Computed values

Crystal  Space group  Case  Functional  Result  experimental value
ScSnGeSbSe5  P3m1  -  rVV10  unit cell dimension a 4.074 Å; c 16.43 Å; D_calc 5.296 g/cm^3; average distance from each atom to its closest neighbor 2.818 Å; shortest Ge–neighbor distance in the first coordination shell 2.807 Å; longest Ge bond length in the first coordination shell 2.967 Å  -
Co2Pd3CrO6  #12  -1.5% biaxial strain in the (001) plane  DFT (PBEsol)  unit cell dimension a 4.837 Å; b 8.379 Å; c 6.204 Å; D_calc 8.004 g/cm^3; average distance from each atom to its closest neighbor 1.915 Å; shortest Cr–neighbor distance in the first coordination shell 1.926 Å  -
CoMnB2  #31  -  DFT (PBE)  unit cell dimension a 3.022 Å; b 5.307 Å; c 4.012 Å; D_calc 6.994 g/cm^3; average distance from each atom to its closest neighbor 1.968 Å; shortest B–neighbor distance in the first coordination shell 1.820 Å  -
Co3Ni2Si10  Immm  -1.2% uniaxial strain along [100]  DFT (PBE)  unit cell dimension a 3.748 Å; b 5.419 Å; c 19.03 Å; D_calc 4.940 g/cm^3; average distance from each atom to its closest neighbor 2.302 Å; shortest Ni–neighbor distance in the first coordination shell 2.319 Å  -
Zn4CdS4Te  #160  -  DFT (PBE)  unit cell dimension a 3.983 Å; c 50.06 Å; D_calc 4.561 g/cm^3; average distance from each atom to its closest neighbor 2.419 Å  -
corundum-type gallium oxide  -  +1% biaxial strain in the (0001) plane  DFT (PBE)  unit cell dimension a 5.116 Å; c 13.55 Å; D_calc 6.080 g/cm^3; average distance from each atom to its closest neighbor 1.965 Å; shortest O–neighbor distance in the first coordination shell 1.965 Å; longest O bond length in the first coordination shell 2.118 Å  unstrained Ga2O3 (corundum, R-3c): density = 6.44 g/cm³ (calculated from unit cell); unstrained Ga2O3 (α (corundum type), R-3c): a = 4.979, c = 13.429 Å (297 K, X-ray diffraction)
fluorite-type LuH2  Fm-3m  -  r2SCAN meta-GGA  unit cell dimension a 5.004 Å; D_calc 9.384 g/cm^3; average distance from each atom to its closest neighbor 2.167 Å; shortest H–neighbor distance in the first coordination shell 2.167 Å; longest H bond length in the first coordination shell 2.167 Å  a = 5.033 Å (cubic fluorite-type, powder), density = 9.22 g/cm³ (fluorite)
copper iron selenide (CuFeSe2)  #111  -3% biaxial strain in the (001) plane  DFT (PBEsol)  unit cell dimension a 5.186 Å; c 5.482 Å; D_calc 6.247 g/cm^3; average distance from each atom to its closest neighbor 2.354 Å; shortest Cu–neighbor distance in the first coordination shell 2.388 Å; longest Cu bond length in the first coordination shell 2.741 Å  unstrained CuFeSe2 (eskebornite, Pm-3m): density = 5.44 g/cm³ (calculated from X-ray cell)
Pb2NaTlI6  #123  -  DFT (PBEsol)  unit cell dimension a 6.194 Å; c 12.46 Å; D_calc 4.875 g/cm^3; average distance from each atom to its closest neighbor 3.340 Å  -
Co4RuSi10  #12  at 4 GPa  DFT (PBE)  unit cell dimension a 12.10 Å; b 3.787 Å; c 9.130 Å; D_calc 5.300 g/cm^3; average distance from each atom to its closest neighbor 2.288 Å; shortest Si–neighbor distance in the first coordination shell 2.255 Å  -
Co8Ta3Ti  #156  -  DFT-LDA  unit cell dimension a 4.642 Å; c 7.572 Å; D_calc 12.48 g/cm^3; average distance from each atom to its closest neighbor 2.438 Å  -
NiInCs2F6  #225  -  PBE+U  unit cell dimension a 8.889 Å  -
ordered Hf0.5Ti0.5Si2  #38  +1% uniaxial strain along [100]  DFT (PBEsol)  unit cell dimension a 3.633 Å; b 3.572 Å; c 13.86 Å; D_calc 6.255 g/cm^3; average distance from each atom to its closest neighbor 2.529 Å; shortest Hf–neighbor distance in the first coordination shell 2.660 Å  -
Sn2HfS5Se  -  nanosheet  DFT (PBEsol)  unit cell dimension a 3.650 Å; b 19.04 Å; average distance from each atom to its closest neighbor 2.553 Å; out-of-plane distance between the outermost atoms 3.090 Å; shortest Sn–neighbor distance in the first coordination shell 2.548 Å; longest Sn bond length in the first coordination shell 2.662 Å  -
TaCr2  P63/mmc  -  DFT (PBEsol)  unit cell dimension a 4.839 Å; c 7.964 Å; D_calc 11.72 g/cm^3; average distance from each atom to its closest neighbor 2.535 Å; shortest Cr–neighbor distance in the first coordination shell 2.372 Å; longest Cr bond length in the first coordination shell 2.467 Å  a = 4.932, c = 8.082 Å (MgZn2 type (C14)), density = 11.2 g/cm³ (C14)
NiCo2FeB4  #6  +2% biaxial strain in the (010) plane  DFT-LDA  unit cell dimension a 3.947 Å; b 2.969 Å; c 5.158 Å; D_calc 7.575 g/cm^3; average distance from each atom to its closest neighbor 1.938 Å; shortest Co–neighbor distance in the first coordination shell 2.051 Å  -